Computed values

Crystal  Space group  System  Method  Remark  Result  observed
Au2 Rh1 Zr1  P4/mmm, tetragonal  -  r2SCAN  without LO-TO splitting  maximum zone-center phonon frequency (no LO-TO splitting) 182 cm^-1  -
Mg3SSeTe  Cm  -  HISS+SOC  -  calculated minimum direct energy gap 3.268 eV  -
Ge1 Sn1  P-3m1, trigonal  +1.6% biaxial (0001) strain at constant perpendicular cell length  r2SCAN  -  mean nearest-neighbor separation 2.653 Å; shortest Sn nearest-neighbour distance 2.676 Å; maximum first-shell Sn–neighbour separation r_max 2.772 Å  -
Ba2 Cu1 O3  Immm, orthorhombic  uniaxially strained by -1% along [001]  HSE06  -  calculated energy band gap 0.00 eV  -
Li2 Mg1 Pb1 Se4  I-4, tetragonal  -  HLE17  -  directional harmonic mean hole mass ⟨1/m_h*⟩⁻¹ 0.850 m₀  -
PbGe3Si  Imm2  -  PET-MAD-S 1.6 (machine-learned potential)  -  mean atomic volume 25.7 Å3/atom  -
Ag5 Pt1  P4/mmm, tetragonal  -  HSE06  doubtful: it includes the strain energy of another functional's geometry  heat of formation -0.01 eV per atom  -
MgIn2HfO6  R3  -3% uniaxial strain along [11-20]  PBEsol  -  strain-induced change in total energy 6.461 meV/atom; longitudinal stress in uniaxial tension (+) or compression (−) -5.527 GPa  -
ScAgF4  P4/mmm  -  SevenNet-0 (machine-learned potential)  -  single-crystal elastic constant C44 9.76 GPa; Voigt-Reuss-Hill Poisson ratio ν_VRH 0.368; polycrystalline P-wave velocity 5.017 km/s; v_t (polycrystal) 2.294 km/s; Debye temperature (elastic) 325.6 K  -
Al1 As2 B1  R3m, rhombohedral  +1% (0001) biaxial strain  LDA  -  mean atomic volume 18.0 Å3/atom  -
K2Li4BiAs  Pmm2  -  r2SCAN  -  directional harmonic mean hole mass ⟨1/m_h*⟩⁻¹ 0.309 m₀; highest Γ-point phonon frequency of the simulation cell 428.8 cm^-1; ΔE_mix vs. Pmmn KLi2Bi and Pmmn KLi2As 12.51 meV/atom  -
Ag2 Au2 Ca1 Si4 Sr1  C222, orthorhombic  -  PBEsol  -  electronic density of states near the Fermi level (within about 0.2 eV) 0.280 states/eV per atom; G_VRH 45.45 GPa; isotropic Young's modulus in the Voigt–Reuss–Hill (VRH) scheme 117.7 GPa; Voigt-Reuss-Hill Poisson ratio ν_VRH 0.295; polycrystalline P-wave velocity 4.582 km/s; v_t (polycrystal) 2.470 km/s  -
Ag2TeI6  P-31m  -  vdW-DF3-opt1  -  calculated energy band gap 0.84 eV  -
AgLa3Y2  P4/mmm  -  SevenNet-0 (machine-learned potential)  -  G_VRH 5.19 GPa; isotropic Young's modulus in the Voigt–Reuss–Hill (VRH) scheme 14.88 GPa; single-crystal elastic constant C11 44.92 GPa; single-crystal elastic constant C12 35.61 GPa; single-crystal elastic constant C13 30.80 GPa; single-crystal elastic constant C33 48.05 GPa  -
Cd1 Rh5  P4/mmm, tetragonal  uniaxially strained by +1.2% along [110]  HSE06  -  mean atomic volume 14.4 Å3/atom  -
sphalerite zinc telluride  -  uniaxially strained by +0.8% along [111]  PBEsol  -  mean atomic volume 28.1 Å3/atom  unstrained ZnTe (F-43m): volume 28.22 Å³/atom (diffraction)